{"formula": "rhombohedral TaTi3Si4C8", "sg": "R3m, no. 160", "case": "at a pressure of 8 GPa", "xc": "r²SCAN", "unit-cell parameter a [Å]": 3.148, "unit-cell parameter c [Å]": 63.85, "volumetric mass density [g/cm³]": 4.846, "nearest-neighbor distance averaged over all atoms [Å]": 1.913, "shortest Si nearest-neighbour distance [Å]": 1.871, "longest center-to-vertex distance in the Si coordination polyhedron [Å]": 1.910}
{"formula": "C12H16CdN2S8", "sg": "C2/m", "case": "+0.8% biaxial strain in the (010) plane", "xc": "r2SCAN+D3(BJ)", "cell volume per atom [Å³/atom]": 13.6}
{"formula": "orthorhombic VCrB4", "sg": "Pmma, no. 51", "case": "with the lattice vectors of VWB4", "xc": "r²SCAN", "aggregate compressional wave velocity VP [km/s]": 9.652, "S-wave velocity of the polycrystalline material [km/s]": 6.226, "Debye temperature (elastic) [K]": 1006}
{"formula": "B1 YSe", "xc": "HSE06", "cell volume per atom [Å³/atom]": 23.6, "expt.": "volume = 23.19 Å³/atom (diffraction)"}
{"formula": "Mn2In", "sg": "Cmcm", "xc": "r²SCAN", "remark": "not the ground state; doubtful: it relaxed to a cell whose proportions differ from the given one's by over 8%", "density of states within about 0.2 eV of the Fermi energy [states/eV per atom]": 0.589, "spin polarization near the Fermi level [%]": -50.03, "highest spin moment of any atom [μB]": 3.930}
{"formula": "tetragonal Rb2Cu2TiS4", "sg": "P42/mcm, no. 132", "case": "(001) in-plane biaxial strain of -0.5%", "xc": "PBEsol", "electron effective mass m* [m₀]": 0.79}
{"formula": "orthorhombic Y6AsS4", "sg": "Cmcm, no. 63", "xc": "SevenNet-l3i5 (machine-learned potential)", "remark": "without LO-TO splitting", "ω_max(Γ) [1/cm]": 311}
{"formula": "monoclinic Nb3VMoC5", "sg": "Cm, no. 8", "xc": "r2SCAN+SOC", "density of states within about 0.2 eV of the Fermi energy [states/eV per atom]": 0.449}
{"formula": "hexagonal Co4PdPt3", "sg": "P-6m2, no. 187", "xc": "LDA", "total magnetic moment per atom [μB/atom]": 1.09}
{"formula": "BaRhWO6", "sg": "P312", "xc": "MACE-MPA-0 (machine-learned potential)", "remark": "without LO-TO splitting", "ω_max(Γ) [1/cm]": 705}
{"formula": "rhombohedral Mo2CoPtAl8", "sg": "R3, no. 146", "case": "(10-10) in-plane biaxial strain of -3%", "xc": "r²SCAN", "unit-cell parameter c [Å]": 24.72, "volumetric mass density [g/cm³]": 6.491, "nearest-neighbor distance averaged over all atoms [Å]": 2.543, "shortest Al nearest-neighbour distance [Å]": 2.456, "longest center-to-vertex distance in the Al coordination polyhedron [Å]": 3.010, "out-of-plane strain normal to (10-10) [%]": 2.676}
{"formula": "monoclinic BaSr3Ce2O6", "sg": "C2, no. 5", "xc": "PBEsol+SOC", "density of states within about 0.4 eV of the Fermi energy [states/eV per atom]": 1.112, "highest spin moment of any atom [μB]": 0.794, "magnitude of the largest atomic orbital magnetic moment [μB]": 0.514}
{"formula": "monoclinic Sc2Sn2O7", "sg": "C2/m, no. 12", "xc": "r²SCAN", "cell volume per atom [Å³/atom]": 14.5}
{"formula": "orthorhombic La2Al", "sg": "Pnma, no. 62", "case": "with the lattice vectors of La2Pt", "xc": "r²SCAN", "density of states within about 0.4 eV of the Fermi energy [states/eV per atom]": 0.979}
{"formula": "PdSi2", "sg": "C2/m", "xc": "HSE06", "computed band gap [eV]": 0.00}
{"formula": "tetragonal Ta2Se", "sg": "P4/nmm, no. 129", "case": "(001) in-plane biaxial strain of -3%", "xc": "r2SCAN+D3(BJ)", "density of states within about 0.2 eV of the Fermi energy [states/eV per atom]": 0.696, "mean in-plane stress σ∥ (positive = tensile) [GPa]": -11.10}
{"formula": "Au4B", "sg": "R-3m", "xc": "HSE06", "remark": "doubtful: it includes the strain energy of another functional's geometry", "ΔEf [eV atom⁻¹]": 0.33}
{"formula": "Ba2AlO4", "sg": "I4/mmm", "xc": "PBEsol", "cell volume per atom [Å³/atom]": 14.3}
{"formula": "La2TaNbO8", "sg": "C2", "case": "-0.8% biaxial strain in the (100) plane", "xc": "HSE06", "computed minimum vertical band gap [eV]": 5.583}
{"formula": "FeAu5Ag2", "sg": "I4/mmm", "xc": "HSE06", "remark": "doubtful: it includes the strain energy of another functional's geometry", "ΔEf [eV atom⁻¹]": -0.04}
{"formula": "Mg4CdHgSn2Se8", "sg": "Pm", "xc": "r²SCAN", "remark": "doubtful", "harmonic average of the effective mass of holes over crystal directions [m₀]": 0.878}
{"formula": "rhombohedral In4Al3As4Sb3", "sg": "R3m, no. 160", "xc": "r²SCAN", "cell volume per atom [Å³/atom]": 28.8}
{"formula": "tetragonal Ru4CuPt3Al8", "sg": "I4/mmm, no. 139", "xc": "r2SCAN-L", "remark": "doubtful: it includes the strain energy of another functional's geometry", "ΔEf [eV atom⁻¹]": -0.82}
{"formula": "tetragonal Zn2InSb2", "sg": "I4/mmm, no. 139", "xc": "PBEsol", "computed band gap [eV]": 0.00}